Simulation summary

1. WZ indium phosphide, -3% (112̄0) biaxial strain: Vashishta (force field) volume 25.0 Å^3/atom; vs observed: unstrained InP (F-43m): volume 25.27 Å³/atom (diffraction)
2. As1 Ga5 P4 (space group R3m, No. 160): GFN1-xTB (tight binding) volume 22.8 Å^3/atom